{"formula": "WOCl₄ (tungsten(VI) oxytetrachloride)", "sg": "I4, No. 79", "xc": "r2SCAN0", "formation energy [eV per atom]": -1.3, "measured": "formation enthalpy -671.1 kJ/mol (tetragonal, 298 K)"}
{"formula": "Bi2Hg3S2Cl8", "sg": "C2/m", "xc": "rVV10", "formation energy [eV per atom]": -0.9}
{"formula": "Heusler Ni₂NbAl", "xc": "PET-OMat (a learned potential that was trained on PBE), at its own relaxed structure and not DFT's", "formation energy [eV per atom]": -0.4}
{"formula": "perovskite potassium trifluorozincate", "sg": "Pm3̄m, No. 221", "xc": "HSE06+D3", "formation energy [eV per atom]": -2.8}
{"formula": "CoPt₃", "sg": "Pm3̄m, No. 221", "xc": "r2SCAN, corrected for spin-orbit coupling", "formation energy [eV per atom]": -0.1}
{"formula": "neodymium orthoferrite (NdFeO₃)", "xc": "BLYP", "formation energy [eV per atom]": -2.5, "measured": "formation enthalpy -1360 kJ/mol, or -2.819 eV/atom (compiled experimental thermochemistry)"}
{"formula": "cubic Laves phase HoRh₂", "xc": "rVV10", "formation energy [eV per atom]": -0.7}
{"formula": "Pt₂Al₃", "sg": "P3̄m1, No. 164", "xc": "optB86b-vdW", "formation energy [eV per atom]": -1.0, "measured": "formation enthalpy -475 kJ/mol (quoted from the de Boer and Pretorius compilations)"}
{"formula": "delta-molybdenum mononitride", "sg": "P6₃mc, No. 186", "xc": "vdW-DF3-opt2", "formation energy [eV per atom]": -0.6, "measured": "MoN (phase not stated): formation enthalpy -70 kJ/mol, or -0.363 eV/atom"}
{"formula": "Be₃Al₂Si₆O₁₈ beryl", "xc": "LAK", "formation energy [eV per atom]": -3.1, "measured": "formation enthalpy -9007 kJ/mol (beryl, 298 K)"}
{"formula": "P₂Se₅ (diphosphorus pentaselenide)", "sg": "P2₁/c, No. 14", "xc": "vdW-DF3-opt2", "formation energy [eV per atom]": 0.0}
{"formula": "LiSrAlF6", "sg": "P-31c", "xc": "PBE+D3", "formation energy [eV per atom]": -3.6}